Calculated properties

C9H6CrO3 in P21/m, at 2 GPa | r2SCAN+rVV10 | average volume per atom 9.5 Å³ per atom; vs experiment: C9H6CrO3 (P21/m) at ambient pressure: volume = 11.10 Å³/atom (100 K, diffraction)
hexagonal neptunium mononitride in P6_3/mmc | r2SCAN (remark: doubtful) | average volume per atom 15.7 Å³ per atom
orthorhombic FeCoSi in Pnma, pressure: 7.5 GPa | PBEsol | maximum first-shell Si–neighbour separation r_max 2.521 angstrom
orthorhombic Au2HgSiS2Se2 in Fmm2 | r2SCAN | softest optical mode frequency at q = 0 (negative if unstable) -33.68 1/cm
tetragonal TaPt6Sn in P4/mmm | PET-MAD-S 1.6 (machine-learned potential) | bulk elastic modulus 180 GPa
trigonal WMo2Se4Te2 in P3m1 | rev-vdW-DF2 | length of lattice vector a 3.375 angstrom | c-axis length 20.73 angstrom | density 7.689 g cm⁻³ | avg. NN distance rNN 2.607 angstrom
AuCl3 in P21/c | evGW0@r2SCAN | calculated Eg^dir 3.646 eV
InGa5B2Sb8 in R3m | LDA | calculated bandgap 0.00 eV
rhombohedral InGa6P3As4 in R3m | r2SCAN | average volume per atom 22.4 Å³ per atom
tetragonal ScTi4Al5 in P4/mmm, at the lattice parameters of ScTi4In5 | PBEsol | spin polarization near the Fermi level 7.40 %
trigonal Sr3Ga3Ge2TaO14 in P321 | PBEsol | single-crystal elastic constant C33 190.0 GPa | single-crystal elastic constant C44 48.17 GPa | polycrystalline Poisson's ratio ν (Hill average) 0.306 | longitudinal wave velocity of the polycrystalline aggregate 5.339 km s⁻¹ | polycrystalline shear wave velocity 2.825 km s⁻¹ | Debye temperature from elastic constants 395.1 K
tetragonal C8H32N4O16P4 in I-4, pressure: 2 GPa | TASK | electron effective mass m* 1.26 m_0
rhombohedral AgCu in R-3m, -1.5% [0001] uniaxial strain | MEAM (force field) | strain energy 1.520 meV per atom | axial stress under uniaxial loading (tensile positive) -2.215 GPa
tetragonal RbMg4Sb3 in P4/mmm, -0.5% [001] uniaxial strain | AM05 | mh* (harmonic average over directions) 0.537 m_0 | strain energy 0.072 meV per atom | axial stress under uniaxial loading (tensile positive) -0.137 GPa
LaNi2S4 in I41/a, spins ferromagnetic | optB88-vdW | maximum site-projected spin moment 0.283 μ_B
monoclinic Cs4PtO4 in C2/m | r2SCAN | enthalpy of formation -1.21 eV/atom
tetragonal MoSiC2 in P-4m2, pressure: 5 GPa | AM05 | average volume per atom 11.3 Å³ per atom
In3Al2P2N2As in Pm, +2% uniaxial strain along [001] | r2SCAN | maximum first-shell Al–neighbour separation r_max 2.486 angstrom | mean lateral strain ε_lat -0.494 %
HfZrS2Te2, 2D slab, uniaxial strain εyy = +1%, y in-plane and ⊥ shortest lattice vector | PBEsol | strain energy 0.706 meV per atom | uniaxial stress (tension positive) 0.624 N/m
hexagonal MnAl2Ga in P6_3/mmc, all spins aligned parallel | LDA | mean density of states in a window of roughly ±0.4 eV centred on EF 0.826 states/eV per atom | spin polarization near the Fermi level -41.97 % | maximum site-projected spin moment 0.889 μ_B
rhombohedral B2AsSb in R3m | SG4 | Debye temperature from elastic constants 544.6 K
tetragonal YCuZnIn2 in I4mm | LDA (remark: doubtful: it includes the strain energy of another functional's geometry) | enthalpy of formation -0.31 eV/atom
trigonal In2Ga2N3As in P3m1, -1.6% [0001] uniaxial strain | PBEsol | mean density of states in a window of roughly ±0.2 eV centred on EF 0.091 states/eV per atom | strain energy 2.119 meV per atom | axial stress under uniaxial loading (tensile positive) -2.634 GPa
tetragonal CsTlSe in P4/nmm | HSE06 | calculated Eg^dir 1.595 eV | median optical transition energy 4.529 eV